Sr3Cr2O8 [R-3m]
functional: PBE0
formation energy: -2.45 eV per atom

Cs2AgBiCl6 double perovskite [Fm-3m]
functional: r2SCAN-L
formation energy: -1.55 eV per atom

Nb2AlC MAX phase [P63/mmc]
functional: BEEF-vdW
formation energy: -0.53 eV per atom

V₂ZnBa₂O₈ [P2₁/c]
functional: RPBE
formation energy: -2.49 eV per atom

In₂Li₂GeS₆ [Cc]
functional: PBE0
formation energy: -0.89 eV per atom

vacancy-ordered double perovskite cesium hexabromotellurate(IV)
functional: PBE
formation energy: -1.11 eV per atom

TaTlS₃ [Pnma]
functional: LDA
formation energy: -0.82 eV per atom

D0a Ni₃Nb
functional: MACE-MPA-0 (a learned potential that was trained on PBE), at its own relaxed structure and not DFT's
formation energy: -0.30 eV per atom
measured: formation enthalpy -127.2 kJ/mol (powder, calorimetry)

NaV2O4 [C2/c]
functional: r2SCAN+D3
formation energy: -2.52 eV per atom

Nb₂Cs₃AsSe₁₁ [Cc]
functional: PBEsol
formation energy: -0.76 eV per atom

A15 triniobium germanide [Pm-3n]
functional: revPBE+D3
formation energy: -0.37 eV per atom

iridium trisilicide [P6₃mc]
functional: HSEsol
formation energy: 0.04 eV per atom

KTA [Pna2₁]
functional: BLYP
formation energy: -2.19 eV per atom

pyrite-type NiS2 [Pa-3]
functional: r2SCAN-L
formation energy: -0.37 eV per atom
measured: formation enthalpy -131.4 kJ/mol, or -0.454 eV/atom (298 K)

Pb₄B₂O₁₀S [P2₁/c]
functional: revTPSS
formation energy: -1.62 eV per atom

titanium carbosilicide [P6₃/mmc]
functional: r2SCAN+rVV10
formation energy: -0.95 eV per atom

Au₃Ho [Pmmn]
functional: revPBE+D3
formation energy: -0.72 eV per atom

Pd3P2S8 [P-3m1]
functional: MS2
formation energy: -0.34 eV per atom

beta-disilver telluride [P2₁/c]
functional: PBE+D3
formation energy: -0.03 eV per atom
measured: formation enthalpy -36 kJ/mol (monoclinic, 298 K)

TiBe12 [I4/mmm]
functional: r2SCANh
formation energy: -0.16 eV per atom

beta-sodium disulphide
functional: PBE0
formation energy: -0.94 eV per atom
measured: formation enthalpy -398 kJ/mol, or -1.03 eV/atom (powder, 298.15 K, experimental value quoted from the National Bureau of Standards tables)

Cu3Au-type PbPd₃
functional: RPBE
formation energy: -0.28 eV per atom
measured: formation enthalpy -118.4 kJ/mol, or -0.3068 eV/atom (high-temperature direct synthesis calorimetry)

kotoite (trimagnesium diborate)
functional: PBE+D3
formation energy: -2.71 eV per atom

1T-CrTe2 [P-3m1]
functional: BEEF-vdW
formation energy: -0.21 eV per atom

L21 VRu₂Ge
functional: PBE+D3
formation energy: -0.39 eV per atom

zirconium orthogermanate [I4₁/a]
functional: r2SCANh
formation energy: -2.83 eV per atom

monoclinic molybdenum(IV) oxide
functional: r2SCAN+D4
formation energy: -2.15 eV per atom
measured: formation enthalpy -589 kJ/mol, or -2.03 eV/atom (monoclinic)

Tl-2212 (TBCCO-2212)
functional: revPBE
formation energy: -1.36 eV per atom

Hg3AsS4Cl [P63mc]
functional: BLYP
remark: it relaxed far from the starting structure
formation energy: -0.13 eV per atom

L12 Pt₃Co
functional: revPBE
formation energy: -0.07 eV per atom

zirconium tin carbide MAX phase
functional: r2SCAN+rVV10
formation energy: -0.92 eV per atom

xenotime yttrium(III) phosphate [I4₁/amd]
functional: r2SCAN
formation energy: -3.30 eV per atom